Calculated properties

* zinc-blende CdTe in F-43m: r2SCAN volume 35.3 Å³ per atom [experimental value: volume 34.01 Å³/atom (diffraction)]
* ZnCdS₂ in P4̄m2, no. 115: SCAN (remark: doubtful: it includes the strain energy of another functional's geometry) energy of mixing from ZnS and CdS in the F-43m structure 18.11 meV/atom
* PtMoSe₃Te in P3m1, no. 156, Bi substitutional on Te, 1 in 4: PET-MAD-S 1.6 (machine-learned potential) (remark: doubtful: it includes the strain energy of another functional's geometry) substitution energy 1.10 eV
* C49 TiSi₂ (001) surface in Cmcm, no. 63, 3.5 Å film: optB88-vdW (remark: doubtful: it includes the strain energy of another functional's geometry) surface energy 1.74 J/m²
* GeSSe in P3m1, no. 156, two-dimensional crystal, 2 layers: r2SCAN+D3(BJ) (remark: doubtful) electron affinity 5.52 eV
* GeSiO₄ (110) surface in I4₁md, no. 109, 6.5 Å film: SevenNet-0 (machine-learned potential) surface energy 0.82 J/m²
* Cd₂STe (112̄0) surface in P3m1, no. 156, 4.3 Å film: HSE06 ionization potential 6.31 eV
* Zn₄SeS₃ in P4̄3m, no. 215: MS2 (remark: doubtful: it includes the strain energy of another functional's geometry) formation energy -0.74 eV per atom
* cristobalite-type BPO4 in I-4, neutral P vacancy, 30-atom cell, from the pure elements: r2SCAN (remark: doubtful: it includes the strain energy of another functional's geometry) formation energy 16.70 eV
* Cu2SO4 in Fddd, sheet, 1 layer: PET-OMat-S+D3(BJ) (machine-learned potential) cleavage energy 0.61 J/m²
* GaAlSb2 in P3m1, (11-20) surface, 6.6 Å film: BLYP+D3 electron affinity 3.87 eV
* MoSi4C5 in P3m1, neutral Si interstitial, 40-atom cell, from the pure elements: PBEsol formation energy 1.68 eV
* diamond cubic Si in Fd-3m, neutral Li interstitial, 54-atom cell: r2SCAN theoretical widest gap near the Fermi level 0.768 eV, theoretical gap between filled and empty levels 0.000 eV [experimental value: undoped Si (diamond cubic, Fd-3m): band gap 1.1 eV]
* InGaSeTe in R3m, no. 160: SevenNet-0+D3(BJ) (machine-learned potential) formation energy -0.36 eV per atom
* ZnSiP₂ in R3m, no. 160: PBEsol formation energy -0.20 eV per atom [experimental value: ZnSiP2 (I-42d): formation enthalpy -123.9 kJ/mol]
* SnSi₇Ge₈ in F4̄3m, no. 216: RPBE (remark: doubtful: it includes the strain energy of another functional's geometry) formation energy 0.09 eV per atom
* TiNiGeSi (100) surface in Pmn2₁, no. 31, 7.7 Å film: r2SCAN theoretical band gap 0.00 eV
* In₂Ga₂AlAs₅ (112̄0) surface in R3m, no. 160, 8.2 Å film: PET-OMat-S (machine-learned potential) surface energy 0.49 J/m²
* Cu3Au-type VPt₃ (111) surface, 9.1 Å film: PBE density of states within about 0.2 eV of the Fermi level 1.192 states/eV per atom, spin polarisation near the Fermi level 60.32 %, largest spin moment on one atom 1.126 μB
* As₂Te₃, neutral Te monovacancy (site 2 of 2) in a sheet, 30-atom cell: HSE06@PBE theoretical widest gap near the Fermi level 1.696 eV, theoretical gap between filled and empty levels 1.696 eV
* CaB₆ in Pm3̄m, no. 221: r2SCAN theoretical band gap 0.00 eV [experimental value: band gap 1.0 eV (at X point, approximate, ARPES)]
* Zr₂Nb₃SiCN₃ in Cm, no. 8, neutral Nb monovacancy (5-fold site), 30-atom cell: PBEsol density of states within about 0.4 eV of the Fermi level 0.372 states/eV per atom
* SnSiO₄ in P2, no. 3: optB88-vdW (remark: doubtful) hole mass (harmonic mean over directions) 2.817 m_e
* Cd₃Hg₃S₃TeSe₂ in P31m, no. 157: PBEsol volume 27.8 Å³ per atom
* InGaAl₂N₄ (100) surface in I4̄, no. 82, 6.9 Å film: PBE ionization potential 4.77 eV
* ZrTiSi₂ in Pmn2₁, no. 31: PBE formation energy -0.84 eV per atom
* HfZrN2 in Pm: PBEsol density of states within about 0.4 eV of the Fermi level 0.304 states/eV per atom
* WP₂ (100) surface in C2/m, no. 12, 11.1 Å film: AM05 work function 4.60 eV
* InGa₅As₆ in P3m1, no. 156, Ge substitutional on Ga (site 2 of 5), 1 in 20: revPBE+D3(BJ) (remark: doubtful: it includes the strain energy of another functional's geometry) substitution energy 1.06 eV
* V5S4 in I4/m, (110) surface, 12.5 Å film: AM05 work function 3.46 eV
* Sn₃SSe₂ in P3̄m1, no. 164: HSE06 (remark: doubtful: the k-points may have missed a band edge, or a crossing of bands) theoretical smallest direct gap 0.295 eV
* Cu₄TiS₄ (001) surface in I4̄2m, no. 121, 5.2 Å film: WC ionization potential 5.07 eV